Simulation summary

Within r2SCAN, hexagonal Mn7C3 (P6_3mc, hexagonal) is found to have a mean atomic volume of 9.8 Å3/atom. Experimentally, Mn7C3 (Pnma) has a volume of 9.47 Å³/atom (diffraction).